Computed values

tetragonal perovskite BaTiO3 / optB88-vdW / V/N 13.4 A^3/atom; vs expt.: volume = 12.86 Å³/atom (diffraction)
LiAuSb [No. 93] / PBEsol / E_form -0.21 eV atom⁻¹